In2GeTe (I-42d) | HSE06 with spin-orbit coupling where it matters, averaged at 300 K, over all directions | direction-averaged hole mass from HSE06 0.39 mₑ
Au5 Cu2 In1 (I4/mmm) | DFT (r2SCAN) | formation enthalpy -0.06 eV atom⁻¹
thallium pyrovanadate (P$\bar{3}$m1) | the study of doping limits (r2SCAN, against HSE06's band edges) | n-type doping limit below the conduction band minimum 0.44 eV
pyrochlore In$_{2}$Ir$_{2}$O$_{7}$ | r2SCAN+rVV10 | B$_{0}$ 224 GPa
CsTbZnSe3 (Cmcm) | hybrid DFT (HSE06) (remark: 4f levels left out) | calculated E$_{g}$ 3.08 eV
Li4 Pd3 (I4/mmm) | DFT (r2SCAN) | net spin moment 0.00 μB/atom
AcHf4N6 (Cmcm) | hybrid DFT (HSE06) | calculated E$_{g}$ 0.00 eV
Ag1 Au1 S3 Te1 (P2$_{1}$/c) | hybrid DFT (HSE06) | calculated E$_{g}$ 1.70 eV
Au1 Ba1 Ga2 Ge1 (I4mm) | DFT (r2SCAN) | V/N 22.7 Å³ per atom
Cu2 Hg1 S1 Si1 Te3 (Cm) | r2SCAN+rVV10 | net spin moment 0.00 μB/atom
MgAgAs-type ScAuSn | a search for surface states (r2SCAN) (remark: may differ on a face or cut of like energy; a narrow gap among heavy atoms, without spin-orbit coupling) | calculated total extent of surface states into the band gap 0.23 eV
Re1 Sc3 Si3 (P2$_{1}$/c) | DFT (r2SCAN) | V/N 17.2 Å³ per atom
(102) Ga1 N4 P1 Zn2 surface (I$\bar{4}$) | r2SCAN+rVV10 | χ (semilocal DFT) 3.42 eV | ionisation energy I at the semilocal level 6.30 eV
Ba1 Cu1 F4 (I4/mcm) | DFT (r2SCAN) | net spin moment 0.00 μB/atom
Sb4 Se8 Si1 (F$\bar{4}$3m) | DD-r2SCANH with spin-orbit coupling | DD-r²SCANH E$_{g}$(min. direct) − E$_{g}$(fundamental) 0.56 eV
Bi1 Mg1 O3 (R3), neutral magnesium monovacancy (VMg), magnesium chemical potential at its upper limit | DFT (r2SCAN) | defect formation energy 7.42 eV
Ag24 S32 Sb7 Si1 (Cm) | r2SCANh | formation enthalpy -0.23 eV atom⁻¹
UPd2Al3 (P6/mmm), (11-21) surface | DFT (r2SCAN) | surface energy per unit area 1.67 J/m^2
Ba1 O4 Sn3 (P$\bar{6}$2c), element: O | hybrid DFT (HSE06) | average binding energy per O atom in the voids 2.27 eV | relative volume change on filling with oxygen 8.7 % | ΔE vs. competing phases (O-filled host) 94 meV atom⁻¹ | calculated electronic band gap with the voids filled by O atoms 3.80 eV
(100) titanium nitride surface | DFT (LDA) | work function 3.19 eV; vs observed: TiN (Fm-3m): work function 4.7 eV
B6 Nb2 Ti3 (Cmmm) | DFT (r2SCAN) | shear modulus of elasticity 213 GPa | tensile modulus 497 GPa
Ni5 O18 Te3 Zn4 (P3) | r2SCAN+U | shear modulus of elasticity 64 GPa | tensile modulus 171 GPa
(10$\bar{1}$4) Mg1 Ni6 Si4 surface (R$\bar{3}$m), spin polarisation off | DFT (r2SCAN) | surface energy per unit area 1.59 J/m^2
K2NiAs2 (Cmcm) | DFT (r2SCAN) | V/N 26.3 Å³ per atom; vs observed: volume 26.32 Å³/atom (diffraction)
(041) Nb1 Ni1 Te5 surface (Cmcm), spin polarisation off | r2SCAN+rVV10 | surface energy per unit area 0.32 J/m^2
As2 Ni1 Ti1 (Pnma) | DFT (r2SCAN) | B$_{0}$ 132 GPa
Ti2Ni3Be (P63/mmc) | DFT (r2SCAN) | D$_{calc}$ 6.58 g/cm3 | energy relative to the most stable decomposition products 28 meV atom⁻¹ | atomization energy per atom 4.93 eV atom⁻¹ | electronic density of states at the Fermi level N(E$_{F}$) 0.97 per eV per atom
BZBP (Pmn2$_{1}$) | DFT (r2SCAN) | net spin moment 0.00 μB/atom
wurtsalt ZnZrN$_{2}$ | DFT (r2SCAN) | ionisation energy of a hydrogen-like donor 49.8 meV | effective Bohr radius of a hydrogenic donor 4.37 Å | static relative permittivity ε$_{r}$ screening a point charge 33.1
C1 Ga1 Ta3 (Cmcm), Co in dilute solid solution | DFT-PBEsol | heat of solution of cobalt on the gallium sublattice 0.42 eV | solution energy of Co on the Ga site at saturation 1.28 eV | change in supercell volume on replacing one gallium atom with cobalt -3.0 Å^3
Al2 La3 Mg1 (P$\bar{3}$m1) | DFT (r2SCAN) | B$_{0}$ 44 GPa
Ba24 Mo1 O72 Te15 (P3m1) | hybrid DFT (HSE06) | calculated E$_{g}$ 4.48 eV